MnPdTe2 [P-3m1] (-0.5% uniaxial strain along [0001]) was studied in DFT-PBEsol, where its mean transverse strain ε_trans equals 0.205 %.

Within PBE+D4, cubic AlLaO₃ [Pm-3m, #221] (+1.5% uniaxial deformation along [110]) is found to have a conduction-band effective mass of 0.56 m_0.

Within DFT-PBE, a freestanding sheet of SnHfS₂Se₂ (biaxial strain ε_∥ = +3%) (remark: doubtful) is found to have an IP of 6.2 eV.

Ti₂LaNaO₆ [Amm2, #38] (+5.4% shear deformation between [010] and [001]) was studied in DFT-PBE, where its conduction-band effective mass equals 0.84 m_0.

Within DFT-PBEsol, PtPdGeSi [P4mm, #99] is found to have a ρ_calc of 11.18 g/cc, a mean NN distance of 2.477 Å, a lattice parameter a of 3.454 Å, a length of lattice vector c of 5.005 Å and an average distance from the Pt site to its 10 nearest neighbors of 2.719 Å.

Within PET-MAD-S 1.6 (machine-learned potential), Nb₂TaC₃ [Immm, #71] is found to have a K_0 of 230 GPa.

Within DFT-PBE, V₂Se₈I [I422, #97] (+0.75% uniaxial deformation along [110]) is found to have a strain energy of 0.026 meV/atom and an axial stress under uniaxial loading (tensile positive) of 0.095 GPa.

Within PET-OMat-S (machine-learned potential), In₂CuAgSe₄ [Ama2, #40] is found to have a G_H of 15.40 GPa, a Hill-averaged Young's modulus of 41.63 GPa, a maximum zone-centre vibrational frequency of the computational cell of 213.8 cm⁻¹, a ΔE relative to the I-4 configuration of 34.82 meV/atom, a Poisson's ratio (Voigt–Reuss–Hill average) of 0.352 and a polycrystalline P-wave velocity of 3.510 km s⁻¹.

Ni₃Si [Pm-3m, #221] was studied in PW91 (remark: doubtful), where its mean density of states in a window of roughly ±0.2 eV centred on E_F equals 0.473 states/eV per atom.

Measurements on NiAl (Pm-3m) find a volume of 11.96 Å³/atom (diffraction). Within EAM (force field), NiAl [P-3m1] (remark: doubtful: it relaxed to a cell whose proportions differ from the given one's by over 8%) is found to have a V/N of 14 Å³ per atom.

In the lab, SnPd (B31, Pnma) shows a band gap of 0 eV (a metal, no gap). Within DFT-r2SCAN, SnPd [P6₃/mmc, #194] is found to have a calculated electronic band gap of 0.0 eV.

AlTaO4 [Cmc21] was studied in r²SCAN+rVV10, where its calculated smallest direct gap equals 3.716 eV.